WMo3S8 (Cm) was studied in PET-OMat-S+D3(BJ) (machine-learned potential), where its Voigt–Reuss–Hill shear modulus equals 36.45 GPa, its Young's modulus E in the Hill approximation equals 90.71 GPa and its Poisson's ratio (Voigt–Reuss–Hill average) equals 0.244.
N at the O position (N_O) (next to 3 Na and 1 Te) in Na2TeO (P31m) (16.7% N-doped) was studied in DFT-PBEsol (remark: doubtful: the moment doesn't fit the electron count, so bands are partly filled on this k-mesh), where its total magnetization of the cell equals 1.11 Bohr magnetons and its maximum local spin moment equals 0.247 Bohr magnetons.
V2Mo8Ge3Si3 (C2) was studied in DFT-PBE, where its near-Fermi-level density of states (DOS, window half-width ≈ 0.4 eV) equals 0.668 states/eV per atom.
Within PET-OMAD-S (machine-learned potential), the (0001) surface of β-MoSi2 (P6222) (8.8 Å film) is found to have an E_surf of 1.93 J/m².
Within HSE06@PBE, Mo2Se3Te (P3m1) is found to have a theoretical max. energy gap near E_F of 1.155 eV and a theoretical energy gap between occupied and unoccupied states of 1.155 eV. Measurements on Mo2Se3Te (alloy, P63/mmc) find an optical gap of 1.42 eV (1 layer, photoluminescence peak).
The (10-10) surface of K2ClBr (R-3m) (d_slab = 3.8 Å) was studied in DFT (LDA), where its E_vac − E_VBM equals 5.65 eV.
A freestanding sheet of SnGeSeTe (Pm) (thickness of 2 layers) was studied in rev-vdW-DF2 (remark: doubtful), where its E_vac − E_VBM equals 3.75 eV.
wurtzite CdO (P6_3mc) was studied in DFT-r2SCAN, where its a-axis lattice constant equals 3.666 Å, its unit-cell edge length c equals 5.660 Å, its ρ equals 6.474 g/cm³, its average distance from each atom to its closest neighbor equals 2.200 Å and its shortest interatomic distance equals 2.200 Å. Measurements on CdO (cubic, Fm-3m) find a density of 8150 kg/m³ (298 K).